Task: estimate the LAK result for TiMn5Ge2 in P-4m2 (at 12 GPa) (remark: doubtful).
Answer: calculated band-gap energy 0.00 eV

Q: What does PBEsol+D3(BJ) give for Al₂TeS₄ in C2/m (on the lattice of In2TeS4)?
A: The calculated band-gap energy is 1.18 eV.

Q: What does PBEsol+DMFT give for Co2AlSn in I4/mmm?
A: The calculated band-gap energy is 0.00 eV.

Task: estimate the HSE06 result for chalcopyrite GaAgS₂.
Answer: calculated band-gap energy 2.27 eV
Experiment gives it a band gap of 2.63 eV (chalcopyrite, direct).

Q: What does HSE06 give for AlIn₃N₂As₂ in P3m1?
A: The calculated band-gap energy is 0.00 eV.

Task: estimate the HSE06+D3(BJ) result for C₁₁H₇N in P2₁.
Answer: calculated band-gap energy 3.37 eV

Q: What does HSE06+D3 give for Al6Te2Se3S in P3m1?
A: The calculated band-gap energy is 1.63 eV.

Q: What does LDA give for In₂TeS in Ima2 (+2.4% biaxial strain in the (001) plane) (remark: doubtful: the gap is so narrow that the bands may be crossed or inverted)?
A: The calculated band-gap energy is 0.10 eV.

Q: What does HSE03+SOC give for LuBaP₂O₈ in P-3m1 (+1% biaxial strain in the (0001) plane)?
A: The calculated band-gap energy is 0.00 eV.

Task: estimate the LDA result for 3R-AlAgO₂ (-1.6% uniaxial strain along [1-100]).
Answer: calculated band-gap energy 1.48 eV
Experiment gives unstrained AlAgO2 (3-layer polytype, R-3m) a band gap of 3.2 eV (powder, diffuse reflectance).

Task: estimate the N12-SX result for C₁₀H₂Cl₂O₂S₂ in P2₁/c (at 2 GPa).
Answer: calculated band-gap energy 1.24 eV

Q: What does r²SCAN0 give for C4Se6 in P21/c?
A: The calculated band-gap energy is 2.60 eV.

Q: What does HSE06 give for ZnBa₃S₄ in R-3c?
A: The calculated band-gap energy is 2.96 eV.

Q: What does HLE17 give for Ga₂STe₂ in Imm2 (-0.75% biaxial strain in the (100) plane)?
A: The calculated band-gap energy is 1.83 eV.

Q: What does RS-DDH give for MgSrO₄ in C2 (+0.5% biaxial strain in the (100) plane)?
A: The calculated band-gap energy is 6.12 eV.

Q: What does M08-HX give for ZnCu₂GeS₄ in Ama2?
A: The calculated band-gap energy is 4.67 eV.
Experimentally, ZnCu2GeS4 (orthorhombic, Pmn21) has a band gap of 2.1 eV.

Task: estimate the HSE06 result for SnPdF₆ in R-3m.
Answer: calculated band-gap energy 2.68 eV

Task: estimate the HSE06 result for AlIn₄N₄As in R3m (-1.2% uniaxial strain along [0001]).
Answer: calculated band-gap energy 0.00 eV

Task: estimate the HSEsol result for Ag₂Ba in Cmmm.
Answer: calculated band-gap energy 0.00 eV

Task: estimate the r²SCAN0 result for B₆NP₄As in P3m1.
Answer: calculated band-gap energy 1.87 eV

Task: estimate the r2SCAN result for CoPd₂Ni in I4/mmm (remark: doubtful: it relaxed to a cell whose proportions differ from the given one's by over 8%).
Answer: calculated band-gap energy 0.00 eV

Task: estimate the rSCAN result for hexagonal NbB₂ (+3.6% biaxial strain in the (10-10) plane).
Answer: calculated band-gap energy 0.00 eV
In the lab, unstrained NbB2 (AlB2 type, P6/mmm) shows a band gap of 0 eV (a metal, no gap).

Task: estimate the evGW0@r²SCAN result for InCuSi₂O₆ in R3.
Answer: calculated band-gap energy 2.34 eV

Q: What does r²SCAN+SOC give for Zr5Al2C3 in R-3m?
A: The calculated band-gap energy is 0.00 eV.